First-principles data

## CsRbH4P2 [Pm]
MACE-MPA-0+D3(BJ) (machine-learned potential) results
remark: doubtful: it relaxed to a cell whose proportions differ from the given one's by over 8%; without LO-TO splitting
top zone-centre optical mode: 2203 cm^-1

## Ru5IrNi3 [P31m]
PET-OMat-S (machine-learned potential) results
remark: without LO-TO splitting
top zone-centre optical mode: 242 cm^-1

## TiSnPtSe6 [P3m1]
r2SCAN+D3(BJ) results
remark: without LO-TO splitting
top zone-centre optical mode: 279 cm^-1

## TaAlPt3 [Cmcm]
SevenNet-0 (machine-learned potential) results
remark: without LO-TO splitting
top zone-centre optical mode: 260 cm^-1

## Tl2HgSiSe4 [I-42m]
SevenNet-0 (machine-learned potential) results
remark: without LO-TO splitting
top zone-centre optical mode: 350 cm^-1

## InGa4P3As2 [R3m], +1% strain applied along the [11-20] axis
hybrid DFT (HSE06) results
remark: without LO-TO splitting
top zone-centre optical mode: 383 cm^-1

## calcium oxide (CaO), -0.8% strain applied along the [110] axis
r2SCAN+D3(BJ) results
remark: without LO-TO splitting
top zone-centre optical mode: 301 cm^-1
experimental value: unstrained CaO (Fm-3m): highest zone-centre phonon = 295 cm⁻¹ (infrared dielectric response)

## ScInAl2N4 [C2/m]
MACE-MPA-0 (machine-learned potential) results
remark: without LO-TO splitting
top zone-centre optical mode: 624 cm^-1

## BaAuAs2 [Cmcm]
SevenNet-l3i5 (machine-learned potential) results
remark: without LO-TO splitting
top zone-centre optical mode: 152 cm^-1

## LaMg2Cu2 [I4/mmm]
DFT (r2SCAN) results
remark: without LO-TO splitting
top zone-centre optical mode: 304 cm^-1

## SrIn5 [P6/mmm]
hybrid DFT (HSE06) results
remark: without LO-TO splitting
top zone-centre optical mode: 128 cm^-1

## Ag2GaBO4 [I-4], (001) biaxial strain, ε = -0.75%
hybrid DFT (HSE06) results
remark: without LO-TO splitting
top zone-centre optical mode: 891 cm^-1

## WNi [Pmma]
vdW-DF2 results
remark: without LO-TO splitting
top zone-centre optical mode: 228 cm^-1

## Hf2ZrIr6Pt3 [C2/m], (001) biaxial strain, ε = +1.5%
DFT (PBEsol) results
remark: without LO-TO splitting
top zone-centre optical mode: 216 cm^-1

## Zr2PtS3Se3 [P3m1]
r2SCAN+D3(BJ) results
remark: without LO-TO splitting
top zone-centre optical mode: 335 cm^-1

## Sr2Ga2Al [Immm]
hybrid DFT (HSE06) results
remark: without LO-TO splitting
top zone-centre optical mode: 341 cm^-1

## Pb5SnS4Se2 [P-3m1], (11-20) biaxial strain, ε = +2.4%
DFT (r2SCAN) results
remark: without LO-TO splitting
top zone-centre optical mode: 223 cm^-1

## Ba2CaZn3O3S3 [R3]
DFT (r2SCAN) results
remark: without LO-TO splitting
top zone-centre optical mode: 545 cm^-1

## C40 VSi2 [P6222]
DFT (PBEsol) results
remark: without LO-TO splitting
top zone-centre optical mode: 427 cm^-1

## Sc4Sb3Se [Cmmm]
HISS results
remark: without LO-TO splitting
top zone-centre optical mode: 264 cm^-1

## PbHgZn2S4 [R3m]
hybrid DFT (HSE06) results
remark: without LO-TO splitting
top zone-centre optical mode: 323 cm^-1

## HfZrSi [P4/nmm], constrained to the HfTiSi lattice
PET-OMat-S (machine-learned potential) results
remark: without LO-TO splitting
top zone-centre optical mode: 386 cm^-1

## PH2F3 [Cmcm], P = 2 GPa
PBEsol+D3 results
remark: without LO-TO splitting
top zone-centre optical mode: 2579 cm^-1

## Ca2PbBr6 [C2/m]
r2SCAN+rVV10 results
remark: without LO-TO splitting
top zone-centre optical mode: 231 cm^-1